Calculated properties

r²SCAN+D3(BJ) run on OSe2VY (C2/m, no. 12) finished: atomic volume = 18 A^3/atom
hybrid DFT (HSE06) run on MgHf2 (C2/m) finished: density of states within about 0.4 eV of the Fermi energy = 0.441 states/eV per atom, highest Gamma-point phonon wavenumber of the calculated cell = 244.1 cm-1
DFT-PBEsol run on Mn3Rh (Pm-3m) finished: length of lattice vector a = 3.552 Å, ρ = 9.920 g/cm3, average nearest-neighbor distance = 2.512 Å, distance from manganese to the closest atom in its first coordination shell = 2.512 Å, maximum distance from Mn to its first-shell neighbors = 2.512 Å
DFT (LDA) run on AsAu2PSe8 (C2, no. 5) finished: computed electronic band gap = 0.3 eV
r²SCAN+rVV10 run on SiSe2 (P63mc) (remark: without LO-TO splitting) finished: top zone-centre optical mode = 482 cm-1; vs experiment: SiSe2 (bulk chain structure of edge-sharing tetrahedra, Ibam): highest zone-centre phonon 515 cm⁻¹ (Raman)
DFT (r2SCAN) run on Si (Ia-3), -1.2% uniaxial strain along [111] finished: length of lattice vector a = 6.627 Å, ρ = 2.564 g/cm3, average nearest-neighbor distance = 2.315 Å, distance from silicon to the closest atom in its first coordination shell = 2.314 Å, maximum distance from Si to its first-shell neighbors = 2.391 Å, average strain perpendicular to the loading direction = 0.234 %; vs experiment: Si (Si-III (gamma), cubic, Ia-3): density 2.559 g/cm³ (metastable, after pressure release); unstrained Si (Ia-3): a = 6.636 Å (powder)
DFT (LDA) run on Mo5Ta (P-3m1, no. 164) finished: density of states within about 0.2 eV of the Fermi energy = 0.543 states/eV per atom
DFT (r2SCAN) run on Ba2O6PdZr (Fm-3m, no. 225) finished: ν (Hill average) = 0.253, polycrystalline longitudinal sound velocity = 6.561 km/s, vt (polycrystal) = 3.774 km/s, ΘD (elastic) = 520.8 K